## orthorhombic SnSSe (I212121), As at the Se position (As(Se)), doped with 25% arsenic
PBE0-1/3 results
calculated width of the largest electronic gap close to E_F: 2.905 eV
calculated occupied-unoccupied gap: 2.905 eV
net spin magnetization integrated over the cell: 1 Bohr magnetons
maximum spin magnetic moment on a single atom: 0.425 Bohr magnetons
experiment: SnSSe (alloy, P-3m1): band gap = 1.59 eV (nanostructure, diffuse reflectance)

## InI2, (001)-oriented film, ~11 Å thick
HSE06 hybrid DFT results
calculated band gap: 2.5 eV

## tetragonal ordered LaNi2In0.5Ga1.5 (P-4m2), neutral native La interstitial (La(i)), periodic cell with 30 atoms
optPBE-vdW results
electronic density of states near the Fermi level (within about 0.4 eV): 0.625 states/eV per atom

## (001)-oriented orthorhombic PtV11 surface (Immm), 18.7 Å thick
DFT (PBEsol) results
electronic density of states near the Fermi level (within about 0.2 eV): 1.163 states/eV per atom

## (010)-oriented monoclinic Cu7Pt3 surface (C2/m), 5.6 Å thick
DFT (PBEsol) results
surface energy σ: 2.0 J m-2

## triclinic ordered Ga0.5Al0.5P0.75As0.25 (P1), neutral Ga on the P site (Ga(P)) (site 6 of 6), relative to the pure elements, supercell of 32 atoms
r2SCAN meta-GGA results
remark: doubtful
formation energy E_f: 3.8 eV

## monoclinic W4VTiN6 (Pm)
PBEsol+DMFT results
largest long-lived d-shell local moment in the paramagnetic state: 0.206 Bohr magnetons
maximum instantaneous local moment of a d shell: 1.737 Bohr magnetons

## trigonal CrMoC (P3m1)
PET-OMat-S (machine-learned potential) results
lowest ω_opt(Γ) (< 0 if imaginary): 213.8 1/cm

## tetragonal Sn2Ru (I4/mcm), As at the Sn position (As(Sn)), sublattice concentration 1/16
DFT (PBEsol) results
electronic density of states near the Fermi level (within about 0.4 eV): 0.622 states/eV per atom

## cubic FeMoV6 (Pm-3), neutral vacant Mo site (Va(Mo)), relative to the pure elements, supercell of 32 atoms
SCAN+rVV10 results
remark: doubtful: it includes the strain energy of another functional's geometry
formation energy E_f: 2.8 eV

## PbMn2Cl6 (P-31m)
DFT (PBEsol) results
conduction-band effective mass: 1.20 mₑ

## (110)-oriented tetragonal Mn4V5Ti surface (P4/mmm), 8.1 Å thick
DFT (PBEsol) results
work function Φ: 4.7 eV

## monoclinic ordered GeSb2Se1.5Te2.5 (Cm), I at the Se position (I(Se)) (next to 3 Sb), sublattice concentration 1/9
PET-OMAD-S (machine-learned potential) results
remark: doubtful: it includes the strain energy of another functional's geometry
energy of substitution: 0.1 eV

## orthorhombic NdTe3 (Cmcm), two-dimensional crystal, 1 monolayer
HSE06+D3(BJ) results
net magnetization: 0.8 Bohr magnetons per atom

## rhombohedral PdNiMg2O6 (R3)
TM results
directionally averaged hole effective mass (harmonic mean): 4.464 mₑ
E_mix (ref. MgNiO3 and MgPdO3, both R-3): 6.631 meV per atom

## orthorhombic Bi2S2Se (Immm)
r2SCAN meta-GGA results
elastic Debye temperature θ_D: 148.3 K

## CdSnCl6 (R-3)
MACE-MPA-0 (machine-learned potential) results
lowest ω_opt(Γ) (< 0 if imaginary): 56.14 1/cm

## CuAuAl2Se4 (I-4)
DFT (PBEsol) results
heat of formation: -0.5 eV atom⁻¹

## tetragonal GaIn6Ca (P4/mmm), neutral vacant In site (Va(In)) (site 2 of 2), relative to the pure elements, supercell of 32 atoms
DFT (PBEsol) results
formation energy E_f: 0.8 eV

## tetragonal W6Ta (I4/mmm)
EAM (force field) results
cell volume per atom: 16 Å3/atom

## trigonal Pb3Al2La2Ge (P3m1)
SevenNet-0 (machine-learned potential) results
heat of formation: -0.3 eV atom⁻¹

## hexagonal Pt3W (P63/mmc), Nb at the W position (Nb(W)), sublattice concentration 1/6
DFT (PBEsol) results
energy of substitution: -1.8 eV

## monoclinic ordered Sn0.25Ge0.75 (C2/m), neutral vacant Sn site (Va(Sn)) (next to 4 Ge), 32-atom simulation cell, Sn-rich chemical potentials
PET-OMat-S (machine-learned potential) results
formation energy E_f: 2.3 eV

## monoclinic Pt5Rh2 (C2/m)
DFT (PBEsol) results
cell volume per atom: 15 Å3/atom